Calculated properties

Within r²SCAN, Na₂Cs₂OAt₂ (space group I4/mmm) is found to have a mean high-frequency relative permittivity of 3.373 and an orientationally averaged refractive index in the long-wavelength limit of 1.837. V₂LuLaO₈ (space group I4̄m2) was studied in MS0, where its ΔHf equals -3.2 eV per atom. BaAu2SnS2Se2 (space group C2) was studied in MACE-MPA-0 (machine-learned potential), where its lowest zone-center optical phonon frequency (negative if imaginary) equals 31.17 1/cm. TiAlO3 (space group R-3) (+0.5% biaxial strain in the (0001) plane) was studied in GAM, where its computed band gap equals 0.0 eV. Within r²SCAN, VTi₂C (space group P6₃/mmc) is found to have a ΔHf of -0.4 eV per atom. Within r²SCAN, Ni₃RuSi₈ (space group Pm3̄m) ((001)-plane biaxial strain: +2.4%) is found to have a computed band gap of 0.0 eV. Within PET-OMat-S (machine-learned potential), FeTi₃ (space group Immm) is found to have a lowest zone-center optical phonon frequency (negative if imaginary) of 145.6 1/cm. Be2SSe (space group I-42d) (+0.8% uniaxial strain along [100]) was studied in r²SCAN, where its lowest zone-center optical phonon frequency (negative if imaginary) equals 165.9 1/cm, its average κL at 300 K equals 54.57 W/m·K, its κ_lat ⊥ c at 300 K equals 52.73 W/m·K, its κL,c(300 K) equals 58.24 W/m·K and its average lattice thermal conductivity of the isotopically pure crystal at 300 K equals 64.81 W/m·K. Within PBEsol, IrOsSrSe₆ (space group P312) (remark: without LO-TO splitting) is found to have a highest optical phonon frequency at Γ of 225 1/cm. Measurements on unstrained NiSi (Pnma) find a band gap of 0 eV (metallic, no gap). Within r2SCAN+rVV10, MnP-type NiSi (space group Pnma) (uniaxial strain ∥ [001]: -2%) is found to have a computed band gap of 0.0 eV. Within PBEsol+D3(BJ), CaLi₂Se₂ (space group P3̄m1) is found to have a mh* (harmonic average over directions) of 0.476 m₀. Within HSE06, Pd5Sn (space group C2/m) (remark: without LO-TO splitting) is found to have a highest optical phonon frequency at Γ of 213 1/cm. Within r²SCAN, Mg₂TaTi (space group P4/mmm) (lattice fixed to that of TiTaIn₂) is found to have a total magnetic moment per atom of 0.3 μ_B/atom. Within optB86b-vdW, Ag₂GeSTe₂ (space group Cmc2₁) (remark: doubtful: it includes the strain energy of another functional's geometry) is found to have a ΔHf of -0.1 eV per atom. In₂MnV (space group F4̄3m) was studied in HISS, where its total magnetic moment per atom equals 2.2 μ_B/atom. Mg₄Ba₂P₂SbAs (space group I4mm) was studied in HSE06, where its computed minimum vertical band gap equals 1.761 eV. Within HSE06, Ag2ZnSiO4 (space group Pc) (-3% biaxial strain in the (001) plane) is found to have a computed band gap of 2.2 eV. NiPtCaSi₂ (space group I4̄m2) was studied in PET-OMat-S (machine-learned potential) (remark: without LO-TO splitting), where its highest optical phonon frequency at Γ equals 385 1/cm. Within r²SCAN, NbCoGa2 (space group P4/mmm) is found to have a length of lattice vector a of 2.893 angstrom, a c of 6.670 angstrom, a volumetric mass density of 8.662 g/cm³, a mean nearest-neighbour (NN) spacing of 2.559 angstrom, a minimum first-shell distance around Nb of 2.829 angstrom and a distance from Nb to its farthest first-shell neighbor of 2.893 angstrom. AgNi₃N (space group Pm3̄m) ((001)-plane biaxial strain: +1.5%) was studied in PBEsol, where its cell volume per atom equals 11 Å³ per atom. Ba2In2O5 (space group Ima2) (-1% biaxial strain in the (001) plane) was studied in PBEsol, where its lowest zone-center optical phonon frequency (negative if imaginary) equals 77.36 1/cm. Within DD-RSH-CAM+SOC, Ta₂YScO₈ (space group P2) is found to have a computed band gap of 7.2 eV. SnCGeSi5 (space group Pmm2) was studied in PBEsol (remark: without LO-TO splitting), where its highest optical phonon frequency at Γ equals 667 1/cm. Al₂Sc₄CN (space group P3̄m1) was studied in HSE06, where its computed band gap equals 0.0 eV. Within r²SCAN, Ba2MgO2I2 (space group I4/mmm) is found to have an electron effective mass m* of 1.38 m₀. In experiments on CdO (Fm-3m), the volume is 12.95 Å³/atom (diffraction). Within SevenNet-0+D3(BJ) (machine-learned potential), wurtzite CdO is found to have a cell volume per atom of 17 Å³ per atom. Within SevenNet-0+D3(BJ) (machine-learned potential), Al₂CaSrSi₂O₈F₂ (space group C2) is found to have a bulk modulus K of 122 GPa. TiIrCuAl (space group F-43m) was studied in HSE06 (remark: doubtful: it includes the strain energy of another functional's geometry), where its ΔHf equals -0.8 eV per atom. CdZn2S2Se (space group C222) (+1.5% biaxial strain in the (001) plane, other dimensions held) was studied in PBEsol, where its computed band gap equals 0.7 eV. When unstrained TaS2 (2H, P63/mmc) is measured, the highest zone-centre phonon is 400 cm⁻¹ (Raman spectroscopy). Within r2SCAN+D3(BJ), TaS₂ (space group R3̄m) ((0001)-plane biaxial strain: -2.4%) (remark: without LO-TO splitting) is found to have a highest optical phonon frequency at Γ of 391 1/cm. IrTi₂ (space group I4/mmm) was studied in BEEF-vdW, where its C13 equals 131.9 GPa, its C33 equals 250.4 GPa, its C44 equals 122.7 GPa, its VRH Poisson's ratio equals 0.268, its speed of sound (longitudinal, polycrystalline) equals 5.483 km s⁻¹ and its transverse elastic wave velocity in the polycrystal equals 3.086 km s⁻¹. Within HSE06, GaCa₃O (space group Pm3̄m) ((001)-plane biaxial strain: -1.6%) (remark: doubtful: the k-mesh, or the interpolation on it, may be too coarse) is found to have a cell volume per atom of 22 Å³ per atom.